Formula & Symmetry & Case & Functional & Remark & Result & measured \\
\hline
ordered Ga₀.₂₅Al₀.₇₅P₀.₇₅Sb₀.₂₅ & R3m, rhombohedral & - & GFN1-xTB (tight binding) & - & c44 28.07 GPa; Poisson's ratio from the Hill-averaged bulk and shear moduli 0.304; empirically estimated Vickers hardness 4.838 GPa; polycrystalline P-wave velocity 5.806 km/s; polycrystalline transverse sound velocity 3.080 km/s; θ_D from elastic constants 363.3 K & - \\
Li₂H₆PtO₆ & P3̄, trigonal & -0.75% isotropic strain within the (0001) plane & r2SCAN+D3(BJ) & - & atomic volume 7.2 Å^3/atom & - \\
LaRh₂Zn₃ & P6/mmm, hexagonal & - & HISS & - & bulk modulus 115 GPa & - \\
Pd₃Au & I4/mmm, tetragonal & under 8 GPa & r2SCAN+SOC & - & atomic volume 14.9 Å^3/atom & - \\
TaRu₂RhAl₂ & P4mm, tetragonal & - & WC & - & E_f -0.70 eV per atom & - \\
ordered ZnS₀.₆Se₀.₂Te₀.₂ & R3m, rhombohedral & - & DFT (r2SCAN) & - & lattice parameter a 3.954 angstrom; cell parameter along the c axis 48.55 angstrom; calculated density 4.773 g/cm^3; average distance from each atom to its closest neighbor 2.382 angstrom & - \\
CuGaC₄P₃N & R3m, rhombohedral & - & DFT (PBEsol) & doubtful: it relaxed to a cell whose proportions differ from the given one's by over 8% & E_f 0.97 eV per atom & - \\
In₂N & R3̄m, rhombohedral & at the lattice parameters of Sc₂N & r2SCAN+D3(BJ) & - & lowest zone-center optical phonon frequency (negative if imaginary) 30.99 cm⁻¹ & - \\
AlGa₃TiO₈ & Cm, monoclinic & - & DFT (PBEsol) & - & average ε_∞ 4.302; polarization-averaged long-wavelength refractive index 2.074 & - \\
In2Ga3As2Sb3 & R3m & +1% biaxial strain in the (10-10) plane, other dimensions held & DFT (r2SCAN) & without LO-TO splitting & highest phonon wavenumber at q = 0 (without LO–TO splitting) 244 cm⁻¹ & - \\
MoCu₃ & Pmmm, orthorhombic & - & DFT (r2SCAN) & doubtful & electronic DOS in a window of about ±0.2 eV centered on the Fermi energy 0.572 states/eV per atom & - \\
Sc₂TiB₆ & P6/mmm, hexagonal & - & DFT (PBEsol) & - & c33 407.8 GPa; c44 223.6 GPa; Poisson's ratio from the Hill-averaged bulk and shear moduli 0.115; polycrystalline P-wave velocity 11.40 km/s; polycrystalline transverse sound velocity 7.521 km/s; θ_D from elastic constants 1165 K & - \\
ordered Ba₀.₅Sr₀.₅SnN₂ & I4̄, tetragonal & +1% axial strain along [110] at fixed cross-section & TASK & - & theoretical direct band gap 2.350 eV & - \\
Ge2TeS2Se & Cm & - & rVV10 & - & mean S–neighbor distance (2 nearest neighbors) 2.292 angstrom; mean Te–neighbor distance (2 nearest neighbors) 2.621 angstrom & - \\
Cu₃In₃SeS₅ & P31m, trigonal & - & SOGGA & - & electronic DOS in a window of about ±0.4 eV centered on the Fermi energy 0.138 states/eV per atom & - \\
YTlGeCl₆ & P312, trigonal & - & DFT (PBEsol) & - & directionally averaged hole effective mass (harmonic mean) 1.990 m₀; arithmetic mean of the Voigt and Reuss shear moduli 5.76 GPa; E_VRH 15.54 GPa; c11 33.99 GPa; c12 22.47 GPa & - \\
wolframite-type indium vanadate & - & +1.5% isotropic strain within the (001) plane & DFT (PBEsol) & - & lowest zone-center optical phonon frequency (negative if imaginary) 89.96 cm⁻¹; average ε_∞ 6.883; polarization-averaged long-wavelength refractive index 2.623 & - \\
V₆IrNi & Pm3̄, cubic & - & DFT (PBEsol) & - & electronic DOS in a window of about ±0.2 eV centered on the Fermi energy 0.962 states/eV per atom; arithmetic mean of the Voigt and Reuss shear moduli 114.0 GPa; E_VRH 294.8 GPa; c11 432.2 GPa; c12 139.9 GPa; c44 96.46 GPa & - \\
ZrWGe2Si2 & P4mm & - & DFT (PBEsol) & - & electronic DOS in a window of about ±0.2 eV centered on the Fermi energy 0.305 states/eV per atom; arithmetic mean of the Voigt and Reuss shear moduli 124.8 GPa; E_VRH 298.1 GPa; c11 277.4 GPa; c12 110.9 GPa; c13 95.62 GPa & - \\
Ba4AsP11 & P1 & - & TM & - & atomic volume 24.8 Å^3/atom & - \\
Cu2GeS3 & Cmc21 & - & PET-OMat-S (machine-learned potential) & - & arithmetic mean of the Voigt and Reuss shear moduli 32.20 GPa; E_VRH 84.21 GPa; Poisson's ratio from the Hill-averaged bulk and shear moduli 0.307; polycrystalline P-wave velocity 5.152 km/s; polycrystalline transverse sound velocity 2.716 km/s; θ_D from elastic constants 340.3 K & Cu2GeS3 (Cc): Debye temperature 254 K (300 K); Cu2GeS3 (high-temperature cubic, F-43m): longitudinal speed of sound 5.66 km/s (polycrystal, ultrasonic) \\
LiRuCl₆ & R3̄, rhombohedral & - & DFT (r2SCAN) & not the ground state & atomic volume 22.6 Å^3/atom & - \\
Sr2Zn3Al5 & P-4m2 & - & GAM & - & atomic volume 20.3 Å^3/atom & - \\
Ba₂Au₃Pb & Pmm2, orthorhombic & - & hybrid DFT (HSE06) & - & lowest zone-center optical phonon frequency (negative if imaginary) 35.84 cm⁻¹ & - \\
ordered Ba₀.₂₅Ca₀.₇₅Te & Cmmm, orthorhombic & - & SevenNet-l3i5+D3(BJ) (machine-learned potential) & - & E_f -1.70 eV per atom & - \\
LiZrCu₄ & F4̄3m, cubic & - & DFT (PBEsol) & - & E_f -0.11 eV per atom & - \\
Ga3Al3P5As & P3m1 & - & DFT (PBEsol) & - & E_f -0.45 eV per atom & - \\
BaCaSb & P4/nmm, tetragonal & - & PET-OMat-S (machine-learned potential) & - & c44 12.42 GPa; Poisson's ratio from the Hill-averaged bulk and shear moduli 0.272 & - \\
L12 TaRh₃ & Pm3̄m, cubic & +2.4% axial strain in the [001] direction & DFT (r2SCAN) & - & atomic volume 14.6 Å^3/atom & unstrained TaRh3 (Pm-3m): volume 14.38 Å³/atom (diffraction) \\
ZrGeO4 & Cmmm & - & DFT (r2SCAN) & - & directionally averaged hole effective mass (harmonic mean) 1.709 m₀ & - \\
KZrAsO₅ & C2/c, monoclinic & - & r2SCAN0+SOC & - & theoretical electronic band gap 6.21 eV & - \\
V2GeN & P63/mmc & - & rev-vdW-DF2 & - & E_f -0.84 eV per atom & - \\